First-principles data

Compound & Symmetry & System & Functional & Remark & Formation enthalpy [eV atom⁻¹] & measured \\
\hline
ordered Pd5Se0.5S3.5 & No. 1 & - & HSE06 & doubtful: it includes the strain energy of another functional's geometry & -0.36 & - \\
Tl3ClBr2 & No. 164 & - & SCAN+rVV10 & - & -1.05 & - \\
Ag2Al2S3Te & C2 & - & r2SCAN & - & -0.77 & - \\
CuAg2Sn4 & No. 12 & - & optB88-vdW & doubtful: it includes the strain energy of another functional's geometry & 0.03 & - \\
NbZrTi2O8 & P422 & - & TM & doubtful: it includes the strain energy of another functional's geometry & -3.06 & - \\
AuSn & No. 221 & - & PBEsol & - & -0.06 & AuSn (P63/mmc): formation enthalpy -30.8 kJ/mol (solution calorimetry) \\
TaMo2 & No. 227 & - & MACE-MPA-0 (machine-learned potential) & - & 0.02 & - \\
Ir2Co3PtAl2 & No. 47 & - & HSE06 & - & -0.59 & - \\
MoTiCSi & No. 160 & - & r2SCAN & - & -0.44 & - \\
SbAl7P2As6 & Pm & - & PBEsol+D3(BJ) & doubtful: it includes the strain energy of another functional's geometry & -0.25 & - \\
BaNa2SiS3Se & No. 1 & - & PBEsol & doubtful: it relaxed to a cell whose proportions differ from the given one's by over 8% & -1.30 & - \\
Tl2CdTiS4 & No. 121 & - & TM & - & -0.81 & - \\
FePt5 & No. 65 & FM spin arrangement & N12 & doubtful: it includes the strain energy of another functional's geometry & -0.12 & - \\
In2BP2As & No. 8 & - & PET-MAD-S 1.6 (machine-learned potential) & - & -0.14 & - \\
CdPo & F-43m & - & r2SCAN & - & -0.37 & - \\
Ag12AuSb3 & No. 42 & - & AM05 & doubtful: it includes the strain energy of another functional's geometry & -0.01 & - \\
Cd2PtSSe2 & P-3m1 & - & PBEsol & - & -0.34 & - \\
CoTi2Te4 & No. 12 & - & vdW-DF-C09 & - & -0.51 & - \\
In4GeO3 & I4/mmm & - & MACE-MPA-0 (machine-learned potential) & - & -0.74 & - \\
Ru3Pt2Ni & No. 156 & - & LDA & doubtful: it includes the strain energy of another functional's geometry & 0.08 & - \\
LaPtNiIn2 & No. 129 & - & r2SCAN & doubtful: it includes the strain energy of another functional's geometry & -0.65 & - \\
Pd2Bi & No. 36 & - & r2SCAN & - & -0.23 & - \\
Ba4Rh2AuZn & No. 187 & - & optB88-vdW & doubtful: it includes the strain energy of another functional's geometry & -0.40 & - \\
SnZnSSe & No. 186 & - & PBEsol & - & -0.41 & - \\